1. ZrTaW2C4 [C2/m, No. 12]: HSE06 calculated band gap 0.0 eV
2. KAuPSe3 [C2/m, No. 12], +1.2% uniaxial strain along [100]: PBEsol calculated band gap 0.7 eV [experimental value: unstrained KAuPSe3 (C2/m): band gap = 1.93 eV (powder, 295 K, diffuse reflectance absorption edge)]
3. Fe12NiPd3 [Pm-3m, No. 221], on the lattice of Fe12Co3Ni: HSE06 calculated band gap 0.0 eV
4. GeI3 [R-3, No. 148], +1.5% biaxial strain in the (10-10) plane: GW (G₀W₀@r2SCAN) calculated band gap 4.0 eV
5. CsSbF4 [C2], on the lattice of CsAsF4: LDA calculated band gap 4.1 eV
6. Au6PbBi [Pmm2, No. 25]: HSE06 calculated band gap 0.0 eV
7. wurtzite ZnPo, +3% biaxial strain in the (0001) plane, other dimensions held: LDA (VWN) calculated band gap 0.0 eV
8. CaInSn [P63/mmc], at 1 GPa: HISS calculated band gap 0.0 eV
9. Ti5Al2C3 MAX phase, +1% uniaxial strain along [11-20]: r2SCAN calculated band gap 0.0 eV
10. Sr2OTe [P4/nmm, No. 129], at 8 GPa: evGW0@r2SCAN calculated band gap 3.0 eV
11. CaMo2O4 [I41/amd, No. 141]: PBEsol+DMFT calculated band gap 0.0 eV
12. La6InGe2 [P-62m, No. 189]: LDA calculated band gap 0.0 eV